Simulation summary

ordered GeS0.25Se0.75 (space group Pm, no. 6), +3.6% biaxial strain in the (001) plane, other dimensions held by rSCAN => calculated bandgap energy 1.21 eV; vs observed: GeS0.25Se0.75 (alloy, Pnma): band gap = 1.27 eV (nanostructure, diffuse reflectance)
tetragonal HfO2, +1% uniaxial strain along [001] by GW (G₀W₀@PBE) => calculated bandgap energy 6.27 eV; vs observed: unstrained HfO2 (phase not stated): band gap = 5.8 eV
In3GaP4 (space group Cm), -0.5% uniaxial strain along [001] by GLLB-SC => calculated bandgap energy 1.39 eV; vs observed: In0.75Ga0.25P (P63mc): band gap = 1.6 eV (nanostructure, 10 K, photoluminescence assigned to band-to-band emission)
ClPZr (space group P3m1, no. 156), +1.6% biaxial strain in the (0001) plane by GW (G₀W₀@PBE) => calculated bandgap energy 2.46 eV